Calculated properties

compound	space group	case	theory	remark	result	experiment
PbGe	P6_3/mmc	-	PW91	-	density of states within about 0.2 eV of the Fermi level 0.575 states/eV per atom; mean Fermi velocity 9.702 10⁵ m/s; energy relative to the I-4m2 structure 7.82 meV/atom	-
AuCuSn2	Imm2	(100) in-plane biaxial strain of -1.5%	DFT (LDA)	doubtful: the k-mesh, or the interpolation on it, may be too coarse	density of states within about 0.2 eV of the Fermi level 0.346 states/eV per atom	-
ZrNiSi4	R-3m	-	PET-OMat-S (machine-learned potential)	-	formation energy -0.4 eV/atom	-
GaInO3	P6_3/mmc	-	DFT-PBE	-	density 6.429 g/cm³; mean distance to the nearest neighbour 2.017 Å; lattice constant a 3.369 Å; lattice constant c 12.22 Å; mean distance from the Ga site to its 5 nearest neighbours 1.963 Å	a = 3.31, c = 12.039 Å (database record of J. Inorg. Nucl. Chem. 30)